{"formula": "Be2ScSn2Ta", "sg": "P-3m1", "case": "P = 4 GPa", "xc": "DFT (PBEsol)", "near-Fermi-level density of states (DOS, window half-width ≈ 0.2 eV) [states/eV per atom]": 0.264}
{"formula": "Al6MoNb", "sg": "C2/m", "xc": "DFT (PBE)", "computed energy gap [eV]": 0.00}
{"formula": "Mo2W5", "sg": "C2/m", "case": "-0.8% biaxial strain parallel to (010)", "xc": "EAM (force field)", "mean atomic volume [Å^3/atom]": 15.7}
{"formula": "α-quartz SiO2", "sg": "P3221", "case": "+2% biaxial strain in the (0001) plane, other dimensions held", "xc": "DFT (PBEsol)", "remark": "without LO-TO splitting", "highest optical phonon frequency at Γ [cm^-1]": 1148, "measured": "unstrained SiO2 (P3221): highest zone-centre phonon = 1157 cm⁻¹ (1.5 K, infrared reflectivity fit)"}